Crystal & Space group & Case & Method & Calculated energy gap [eV] & measured \\
\hline
RuRhGaGe$_2$ & No. 116 & - & r²SCAN & 0.00 & - \\
tetragonal zirconium oxide sulfide & - & - & r²SCAN+rVV10 & 1.14 & - \\
RbPbO$_2$ & No. 166 & - & r²SCAN & 0.00 & - \\
MgTiN$_2$ & No. 166 & - & HSE06 & 1.31 & - \\
LaAuIn & P-62m & - & r²SCAN & 0.00 & - \\
RhIr3PbB4 & P-1 & - & PBE & 0.00 & - \\
Mg3TeSeS & P21 & - & HSE06 & 3.60 & - \\
LiVSi$_2$O$_6$ clinopyroxene & No. 15 & - & r²SCANh & 2.60 & - \\
PbLu$_2$O$_4$ & No. 63 & - & HSE06 & 3.56 & - \\
NaBiSe$_2$ & No. 227 & - & PBE & 1.39 & - \\
Ce2N & R-3m & - & r²SCAN & 0.00 & - \\
NiSnTe & No. 31 & - & r²SCAN & 0.00 & - \\
RbAlAs2S5 & C2 & - & HSE06 & 3.29 & - \\
KTl & R-3 & no spin & r²SCAN & 0.00 & - \\
TlAsO$_2$ & No. 15 & - & HSE06+D3 & 2.47 & - \\
TlSnCl$_3$ (thallium trichlorostannate) & No. 62 & - & PBE & 2.77 & - \\
SiTe$_2$ (silicon ditelluride) & No. 21 & - & HSE06 & 1.27 & - \\
Lu2Si2O7 & C2/m & - & GW (G0W0 from r²SCAN) & 7.60 & optical gap 7.15 eV (10 K, exciton peak in synchrotron VUV luminescence excitation) \\
SnIBr (tin(II) bromide iodide) & No. 62 & - & HSE06 & 3.05 & - \\
FeCr$_3$S$_6$ & No. 148 & - & r²SCAN & 0.12 & - \\
wolframite-type magnesium molybdate & - & - & HSE06 & 3.95 & MgMoO4 (C2/m): optical gap 4.97 eV (the energy at which the edge's Urbach tails converge, from 100 to 500 K, by optical absorption, on a single crystal) \\
cubic perovskite caesium calcium iodide & - & - & HSE06 & 4.79 & - \\
NaNb$_6$O$_{15}$F & No. 38 & - & HSE06 & 3.09 & - \\
Tl$_2$AgScF$_6$ & No. 225 & - & r²SCAN & 2.78 & - \\
Na$_3$ReN$_3$ & No. 63 & - & HSE06 & 0.00 & - \\
Na7LiO4 & P-43m & - & HSE06 & 3.73 & - \\
LiSbS2 & R-3m & - & GW (G0W0 from r²SCAN) & 1.58 & - \\
Y$_2$CBr$_2$ & No. 156 & - & HSE06 & 1.43 & - \\
CuCl & Fm-3m & - & HSE06 & 2.39 & CuCl (F-43m): band gap 3.3 eV (approximate) \\
AuClF & No. 72 & - & HSE06 & 2.39 & - \\
ZnBe2N2 & P-4m2 & - & r²SCANh & 4.21 & - \\
CsBa$_2$LaS$_4$ & No. 65 & - & r²SCAN+rVV10 & 2.43 & - \\